Computed values

| Compound | Symmetry | System | Theory | Remark | Result | lab value |
|---|---|---|---|---|---|---|
| Ti2Ru5 | R-3m, No. 166 | - | PET-OMAD-S (machine-learned potential) | - | volume per atom 14.0 Å^3/atom | - |
| BeLi2F4 | I-42m, No. 121 | - | DFT (r2SCAN) | - | calculated direct band gap 9.097 eV | - |
| Nb2Si2CGe3 | Cmm2 | - | MS-B86bl | doubtful: it includes the strain energy of another functional's geometry | formation energy per atom 0.28 eV atom⁻¹ | - |
| ScCo2C | P6222 | +1.2% uniaxial strain along [1-100] | SevenNet-0 (machine-learned potential) | - | volume per atom 11.5 Å^3/atom | - |
| PtPd3Fe4 | I4/mmm, No. 139 | alternating spin-up and spin-down (100) planes | DFT (PBEsol) | - | volume per atom 13.2 Å^3/atom | - |
| LaCuSb | P63/mmc, No. 194 | - | DFT (PBEsol) | without LO-TO splitting | top zone-centre optical mode 177 1/cm | - |
| TiMoS2Te2 | P-6m2, No. 187 | - | rev-vdW-DF2 | - | incompressibility 46 GPa | - |
| RbBrCl2 | R-3m, No. 166 | +2% biaxial strain parallel to (0001), zero out-of-plane strain | hybrid DFT (HSE06) | - | calculated direct band gap 4.068 eV; strain-induced change in total energy 1.334 meV atom⁻¹; average in-plane stress (tensile positive) 0.411 GPa | - |
| Mn2Co3NiAu2N | Fmm2, No. 42 | -2.25% biaxial strain parallel to (001), zero out-of-plane strain | hybrid DFT (HSE06) | - | calculated E_gap 0.00 eV | - |
| CaIrSn2 | Cmcm | - | DFT (r2SCAN) | - | lattice constant a 4.319 Å; b-axis lattice constant 10.88 Å; lattice parameter c 7.602 Å; crystallographic density D_x 8.735 g/cc; average nearest-neighbor distance 2.813 Å; minimum first-shell distance around Ir 2.738 Å | a = 4.295, b = 10.795, c = 7.586 Å (X-ray diffraction, on the paper's own axes) |
| La2PdNiPb2 | P-6m2, No. 187 | - | hybrid DFT (HSE06) | - | lowest Γ-point phonon frequency excluding acoustic modes (imaginary reported as negative) 25.30 1/cm | - |
| Ba2Cu2Cd2O5 | C2/m | - | hybrid DFT (HSE06) | - | calculated E_gap 1.72 eV | - |
| CaSO3 | P21/c, No. 14 | - | DFT (PBEsol) | - | average of the 3 shortest interatomic distances from the S site 1.543 Å | - |
| Ba3PbO4 | Cmmm, No. 65 | - | MACE-MPA-0 (machine-learned potential) | without LO-TO splitting | top zone-centre optical mode 357 1/cm | - |
| NbCo3Ni2 | P4/mmm, No. 123 | - | MACE-MPA-0 (machine-learned potential) | - | single-crystal elastic constant C44 131.9 GPa; polycrystalline Poisson's ratio ν (Hill average) 0.324; longitudinal acoustic velocity (polycrystalline average) 5.938 km s⁻¹; polycrystalline transverse sound velocity 3.032 km s⁻¹; Θ_D (elastic) 439.3 K | - |
| Cs4K2SbP | P-6m2, No. 187 | - | PBEsol+D3(BJ) | - | formation energy per atom -0.37 eV atom⁻¹ | - |
| InGa2TeSe2 | - | 2D sheet, +3% in-plane uniaxial strain perpendicular to the shortest lattice vector | HSE06@PBE | doubtful | ionization energy 5.60 eV | - |
| FeBiO3 | Pm-3m | - | PBEsol+SOC | not the ground state | largest local spin magnetic moment μ_spin 3.547 μB; largest magnitude of the atomic orbital moment μ_L 0.020 μB | FeBiO3 (rhombohedrally distorted perovskite, R3c): ordered moment 4.11 μB (single crystal, for Fe) |
| YAuTe2 | P-3m1, No. 164 | - | DFT (r2SCAN) | - | calculated E_gap 0.25 eV | - |
| Ni3P2 | P-4m2, No. 115 | ε_[100] = +1%, uniaxial | DFT (PBEsol) | - | calculated E_gap 0.00 eV | - |
| In3Al3Se2Te4 | Cm, No. 8 | biaxially strained by -0.5% in the (001) plane | r2SCAN+D3(BJ) | - | volume per atom 31.8 Å^3/atom | - |
| LaAlTeSe | Pm, No. 6 | - | DFT (PBEsol) | doubtful: the gap is so narrow that the bands may be inverted | electron band mass 0.38 m0 | - |
| CsLuCdSe3 | Cmcm | - | MACE-MPA-0 (machine-learned potential) | - | formation energy per atom -1.35 eV atom⁻¹ | - |
| CS2 | Pa-3, No. 205 | - | HISS | - | electron band mass 1.83 m0 | - |
| In3Al2P3Sb2 | Imm2, No. 44 | ε_[100] = +0.5%, uniaxial | hybrid DFT (HSE06) | - | calculated direct band gap 1.134 eV | - |
| AgCuS | Cmcm | -3% biaxial strain in the (001) plane | PBEsol+D3 | doubtful: it relaxed to a cell whose proportions differ from the given one's by over 8% | calculated E_gap 0.40 eV | unstrained AgCuS (room-temperature orthorhombic (beta), Cmc21): band gap 0.9 eV (optical diffuse reflectance) |
| SrPb2SnTe3S | Pm | -1% uniaxial strain along [100] | DFT (r2SCAN) | - | electron band mass 0.34 m0 | - |
| Cd6S2Se3Te | Cm, No. 8 | - | SCAN+rVV10 | - | electron band mass 0.10 m0 | - |
| Zn4O3S | I-42m, No. 121 | - | DFT (PBEsol) | - | volume per atom 13.4 Å^3/atom | - |
| Sc6Ga2N | Fm-3m, No. 225 | - | r2SCAN+SOC | - | D(E) averaged from about 0.2 eV below to about 0.2 eV above E_F 0.913 states/eV per atom | - |
| Ta2Nb2C5 | Cm | +2.4% biaxial strain in the (001) plane, other dimensions held | DFT (PBEsol) | - | D(E) averaged from about 0.2 eV below to about 0.2 eV above E_F 0.419 states/eV per atom; strain-induced change in total energy 25.05 meV atom⁻¹; average in-plane stress (tensile positive) 14.15 GPa | - |
| CoAu7 | I4/mmm, No. 139 | - | hybrid DFT (HSE06) | - | formation energy per atom -0.02 eV atom⁻¹ | - |